[hybrid DFT (HSE06)] rhombohedral Ga7Te10 (R32), Cu_Ga defect (site 2 of 3), 1 out of 14: lattice constant a = 14.76 Å, lattice constant c = 17.80 Å, mean distance from the doped site to its 4 nearest neighbours = 2.625 Å, change in volume per atom = 0.691 %
[DFT (r2SCAN)] WPd4 (R-3m), Pt substituting for Pd (next to 12 Pd), 1 in 28: lattice constant a = 2.773 Å, lattice constant c = 33.91 Å, mean distance from the doped site to its 12 nearest neighbours = 2.782 Å, change in volume per atom = 0.040 %
[DFT (r2SCAN)] α-GaAgO2 (R-3m), Hf_Ga defect, 1 out of 7: lattice constant a = 3.018 Å, lattice constant c = 19.02 Å, mean distance from the doped site to its 6 nearest neighbours = 2.085 Å, change in volume per atom = 4.459 %
[DFT (r2SCAN)] tetragonal Zn4PdPt3Ca2 (P-4m2), Li_Zn defect (site 2 of 3), 1 out of 16: lattice constant a = 4.154 Å, lattice constant c = 10.65 Å, mean distance from the doped site to its 4 nearest neighbours = 2.578 Å, change in volume per atom = -0.222 %
[r²SCAN+D3(BJ)] trigonal GaIn2Se2S (P3m1), Br_Se defect (site 2 of 4), 1 out of 16: lattice constant a = 3.876 Å, lattice constant c = 24.72 Å, mean distance from the doped site to its 3 nearest neighbours = 2.856 Å, change in volume per atom = 0.141 %
[DFT (r2SCAN)] Ru9Ir (P-6m2), Au substituting for Ru (site 3 of 5), 2.78% Au: lattice constant a = 2.710 Å, lattice constant c = 21.46 Å, mean distance from the doped site to its 12 nearest neighbours = 2.715 Å, change in volume per atom = 0.619 %
[DFT (r2SCAN)] trigonal Ir5Ru7 (P3m1), Co_Ru defect (site 4 of 7), x_Co = 14.3%: lattice constant a = 2.710 Å, lattice constant c = 25.71 Å, mean distance from the doped site to its 12 nearest neighbours = 2.631 Å, change in volume per atom = -1.268 %
[DFT (r2SCAN)] tetragonal Ru5Nb3B2 (P4/mbm), P_B defect, 1 out of 8: lattice constant a = 9.486 Å, lattice constant c = 2.992 Å, mean distance from the doped site to its 6 nearest neighbours = 2.249 Å, change in volume per atom = 1.448 %
[DFT (PBEsol)] Sr2TiCrO6 (Fm-3m): lattice constant a = 7.676 Å
[DFT (r2SCAN)] cubic AlSb (F-43m), Se_Al defect, 1 out of 27: lattice constant a = 6.192 Å, mean distance from the doped site to its 4 nearest neighbours = 2.852 Å, change in volume per atom = 0.666 %
[DFT (r2SCAN)] monoclinic Cu2SiTe3 (Cc), As_Te defect (site 3 of 3), 1 out of 18: lattice constant a = 7.204 Å, lattice constant b = 12.53 Å, lattice constant c = 7.214 Å, mean distance from the doped site to its 4 nearest neighbours = 2.340 Å, change in volume per atom = -1.481 %
[DFT (r2SCAN)] Sc4HfAl2 (R-3m): lattice constant a = 4.861 Å, lattice constant c = 21.97 Å, density = 4.569 g/cm³, mean distance to the nearest neighbour = 2.880 Å, shortest distance between two atoms = 2.821 Å
[DFT (r2SCAN)] gamma'-MoC (P63/mmc), Ti_Mo defect (site 1 of 2), 1 out of 16: lattice constant a = 2.922 Å, lattice constant c = 11.34 Å, mean distance from the doped site to its 6 nearest neighbours = 2.221 Å, change in volume per atom = 0.232 %
[hybrid DFT (HSE06)] monoclinic GeO2 (C2/m): lattice constant a = 13.63 Å, lattice constant b = 2.861 Å, lattice constant c = 4.503 Å, density = 5.940 g/cm³, mean distance to the nearest neighbour = 1.881 Å, β of the conventional cell = 92.48 °; vs observed: GeO2 (amorphous): density 3.65 g/cm³ (293 K)
[DFT (r2SCAN)] monoclinic NbInSr2O6 (P21/c), Ge_Nb defect, 1 out of 4: lattice constant a = 5.714 Å, lattice constant b = 5.737 Å, lattice constant c = 9.895 Å, mean distance from the doped site to its 6 nearest neighbours = 1.909 Å, change in volume per atom = -1.280 %
[DFT (r2SCAN)] tetragonal Hf2Ge (I4/mcm): lattice constant a = 6.609 Å, lattice constant c = 5.274 Å; vs observed: a = 6.574, c = 5.361 Å (CuAl2 type)
[r²SCAN+D3(BJ)] 3R-NbSe2, Ta_Nb defect, x_Ta = 8.33%: lattice constant a = 3.457 Å, lattice constant c = 19.19 Å, mean distance from the doped site to its 6 nearest neighbours = 2.580 Å, change in volume per atom = 0.092 %
[DFT (r2SCAN)] orthorhombic Si8C7Ge (Pmm2): lattice constant a = 3.136 Å, lattice constant b = 6.401 Å, lattice constant c = 9.058 Å
[DFT (r2SCAN)] hexagonal AgAu3 (P63/mmc): lattice constant a = 5.772 Å, lattice constant c = 4.863 Å
[DFT (r2SCAN)] trigonal Ca2SrO3 (P-3m1), S_O defect (next to 3 Ca and 3 Sr), 1 out of 12: lattice constant a = 3.542 Å, lattice constant c = 8.702 Å, mean distance from the doped site to its 6 nearest neighbours = 2.670 Å, change in volume per atom = 5.173 %
[DFT (r2SCAN)] monoclinic ordered Ga0.75Al0.25As (Cm), Se_As defect (site 1 of 4), x_Se = 25%: lattice constant a = 14.80 Å, lattice constant b = 4.214 Å, lattice constant c = 6.824 Å, mean distance from the doped site to its 4 nearest neighbours = 2.534 Å, change in volume per atom = 3.017 %
[DFT (PBEsol)] zircon-type VTmO4: lattice constant a = 7.054 Å, lattice constant c = 6.195 Å, density = 6.117 g/cm³, mean distance to the nearest neighbour = 1.799 Å, shortest distance between two atoms = 1.706 Å; vs observed: a = 7.071, c = 6.263 Å (zircon)
[DFT (r2SCAN)] orthorhombic Ga5Zr3 (Cmcm), Na_Zr defect (9-fold site), 1 out of 12: lattice constant a = 8.924 Å, lattice constant b = 7.117 Å, lattice constant c = 8.979 Å, mean distance from the doped site to its 9 nearest neighbours = 2.868 Å, change in volume per atom = 0.493 %
[hybrid DFT (HSE06)] monoclinic Mn2Na3SbO6 (C2/m): lattice constant a = 5.493 Å, lattice constant b = 9.483 Å, lattice constant c = 5.705 Å; vs observed: a = 5.49, b = 9.484, c = 5.711 Å (298 K, powder X-ray diffraction, on the paper's own axes)